Computed values

Crystal, Symmetry, Case, Functional, Remark, Volume [Å³/atom], observed
Gd2Ti0.5Ru1.5O7, Fd-3m, random alloy, r2SCAN meta-GGA, -, 12.1, -
CdxRh1−xSe (x = 0.75), "P6_3mc, no. 186", random-alloy phase, r2SCAN+rVV10, "The cell didn't keep the structure that is given, since its atoms lie 0.40 Å (rms) from their sites, so its values are those of a distorted form; One of its two starts of the spins gave no result, and may have been far lower, so its energies are only upper limits", 25.7, -
Zr0.25Sc0.75B12, Fm-3m, random alloy, r2SCAN meta-GGA, -, 7.8, -
HgxZn1−xSe (x = 0.886), "F-43m, no. 216", random-alloy phase, r2SCAN+rVV10, -, 28.1, -
CaVxRh1−xO3 (x = 0.25), "Pnma, no. 62", random-alloy phase, r2SCAN+U, -, 11.1, -
Ti5Se2Te2, "I4/m, no. 87", random-alloy phase, r2SCAN meta-GGA, -, 20.9, -
Hf0.259Zr0.741Se2, P-3m1, random alloy, r2SCAN+rVV10, -, 25.5, -
CuInxB1−xSe2 (x = 0.25), "I-42d, no. 122", random-alloy phase, r2SCAN meta-GGA, -, 18.7, -
NbAs1−xPx (x = 0.5), "I4_1md, no. 109", random-alloy phase, r2SCAN meta-GGA, -, 16.8, -
FeSi1−xTix (x = 0.5), "Pm-3m, no. 221", random-alloy phase, r2SCAN meta-GGA, -, 11.3, -
ZrGexSi1−xO4 (x = 0.35), "I4_1/a, no. 88", random-alloy phase, r2SCAN meta-GGA, -, 10.1, -
SrxCa1−xV3O7 (x = 0.5), "Pnma, no. 62", random-alloy phase, r2SCAN+U, -, 13.3, -
RhSr2O4, "I4_1/acd, no. 142", -, r2SCAN meta-GGA, -, 13.7, -
Nb2IrS6, C2/m, -, r2SCAN+rVV10, -, 19.2, -
Cu2Cd0.667Mg0.333SiSe4, "Pmn2_1, no. 31", random-alloy phase, r2SCAN meta-GGA, -, 22.3, -
V2HfO7, "Pa-3, no. 205", -, r2SCAN meta-GGA, -, 17.5, volume 16.77 Å³/atom (diffraction)